Calculated properties

DFT-HSE06 run on VSe (P63/mmc), -2.4% biaxial strain in the (10-10) plane (remark: not the ground state) finished: net magnetization = 1.5 μB/atom
r2SCAN+rVV10 run on LiPt4Ni2Pd2 (Imm2) finished: net magnetization = 0.3 μB/atom
DFT-r2SCAN run on Sr3Cu2Fe2O5S2 (I4/mmm), (001)-plane biaxial strain: +2% finished: net magnetization = 0.7 μB/atom
rVV10 run on HfZrVS6 (Cm), spins alternating (001) planes finished: net magnetization = 0.0 μB/atom
HISS run on NaCrTe2 (P-3m1) finished: net magnetization = 0.8 μB/atom; vs observed: saturation moment per atom = 0.65 μB (single crystal, in a saturating field, 2 K, SQUID magnetometry)
N12 run on WV2CrN4 (Cmmm) finished: net magnetization = 0.2 μB/atom
LAK run on CuFe3PtNi (Pm) finished: net magnetization = 1.6 μB/atom
DFT-r2SCAN run on FeCo2Ga4 (I4/mmm), (001)-plane biaxial strain: +2.4% (remark: doubtful) finished: net magnetization = 0.0 μB/atom
MVS run on TiMnRh2 (P4/mmm), in the ScMnRh2 lattice finished: net magnetization = 1.2 μB/atom
r2SCAN-L run on Co2Pt2Ni3 (Cmmm) finished: net magnetization = 0.9 μB/atom
DFT-PBEsol run on Dy2CuGa (P4/mmm), -1.5% uniaxial strain along [001] (remark: not the ground state) finished: net magnetization = 2.3 μB/atom
HISS run on Fe7Ni2 (P-3m1), (0001)-plane biaxial strain: +3.6% (remark: doubtful: the cells may be in different spin or electronic states, so their differences needn't come from the stated change) finished: net magnetization = 2.5 μB/atom
DFT-PBEsol run on CoAuAgIn (I-4m2), at 6 GPa finished: net magnetization = 0.0 μB/atom
HSEsol run on LuVPO (Pmma), +1% biaxial strain in the (100) plane finished: net magnetization = 0.0 μB/atom
rMS-RPBEl run on CoPtAgCu (Pmm2), in the CoNiAgCu lattice finished: net magnetization = 0.5 μB/atom
DFT (LDA) run on VOH3 (Aem2) finished: net magnetization = 0.4 μB/atom
DFT-PBEsol run on Pd7Ni (Fm-3m), AFM stacking of FM (001) layers (remark: doubtful) finished: net magnetization = 0.0 μB/atom
DFT-HSE06 run on MnPd4Ag (P-1), in the MnPd4Cu lattice finished: net magnetization = 0.0 μB/atom
DFT (LDA) run on NpPt (Cmcm), (001)-plane biaxial strain: +3% finished: net magnetization = 1.9 μB/atom
DFT-HSE06 run on Li5IrO4 (C2/m) finished: net magnetization = 0.2 μB/atom
DFT-r2SCAN run on Hf2VS4Te2 (P3m1) finished: net magnetization = 0.1 μB/atom
HSE12 run on MnCu5Al (P4/mmm) (remark: not the ground state) finished: net magnetization = 0.0 μB/atom
r2SCAN+SOC run on CoAg3 (Pm-3m) (remark: doubtful) finished: net magnetization = 0.5 μB/atom
DFT-PBEsol run on Fe6CN2 (P-31m) finished: net magnetization = 0.9 μB/atom